First-principles data

compound & symmetry & system & method & remark & theoretical E_gap [eV] & experiment \\
\hline
CrW₄V₅ (101) & No. 123 & 11.8 Å film & optPBE-vdW & - & 0.00 & - \\
ordered Mg₀.₅Zn₀.₅Ge₀.₅Si₀.₅As₂ & No. 82 & - & HSE & - & 1.73 & - \\
NiZr₄P (101) & No. 124 & 4.1 Å film & r²SCAN & - & 0.00 & - \\
ordered Cd₀.₅Hg₀.₅Se₀.₅Te₀.₅ (112̄0) & No. 160 & 8.9 Å film & HSE & - & 1.59 & - \\
CuYBaSe₃ & No. 11 & - & RS-DDH & - & 1.54 & - \\
ordered InP₀.₅Sb₀.₅ (010) & No. 46 & 11.0 Å film & HISS+SOC & - & 1.19 & - \\
AuCu4 & Immm & - & BEEF-vdW & - & 0.00 & - \\
RbAlSbH & R3m & (11-20) surface, 17.5 Å film & r2SCAN+SOC & - & 1.48 & - \\
AuZr₃C & No. 63 & - & HSE & - & 0.00 & - \\
Pd₆Mg₂B & No. 225 & - & HSE & - & 0.00 & - \\
rock-salt CdTe & - & - & M06-SX & - & 0.00 & CdTe (F-43m): band gap 1.44 eV (298 K) \\
Ga₅AgMg₄ (101) & No. 123 & 11.9 Å film & HSE & - & 0.00 & - \\
La3Ni3Ge2 & Cmcm & (110) surface, 7.8 Å film & r²SCAN & - & 0.00 & - \\
AgCuIn4 & P4/mmm & - & HSE & - & 0.00 & - \\
HfGe₂BiO₈ (100) & No. 119 & 6.8 Å film & HSE & - & 0.00 & - \\
InCu₂Rh & No. 119 & - & DFT-LDA & - & 0.00 & - \\
ordered HfSi₀.₅Ge₀.₅O₄ & No. 119 & - & HSE & - & 6.98 & - \\
WTi₄ (010) & No. 11 & 4.6 Å film & HISS & - & 0.00 & - \\
B₅P₂AsSb₂ (010) & No. 44 & 6.8 Å film & GGA-PBEsol & - & 0.00 & - \\
AlAsO₄ (100) & No. 65 & 6.0 Å film & vdW-DF3-opt1 & doubtful: the gap is so narrow that the bands may be crossed or inverted & 0.04 & - \\
Cu2ZnI4 & I-42m & (101) surface, 15.9 Å film & r²SCAN & - & 2.38 & Cu2ZnI4 (I-42m): band gap 3.1 eV (film, optical absorption) \\
Pt₄SeS₃O₁₆ & No. 44 & - & HSE & - & 1.61 & - \\
HgTlCl₃ (010) & No. 62 & 8.6 Å film & MS1 & - & 3.21 & bulk HgTlCl3 (Pnma): band gap 2.74 eV (single crystal, 292 K, optical absorption edge) \\
ordered AlP₀.₂₅As₀.₂₅Sb₀.₅ (010) & No. 8 & 8.3 Å film & HSEsol & - & 1.53 & - \\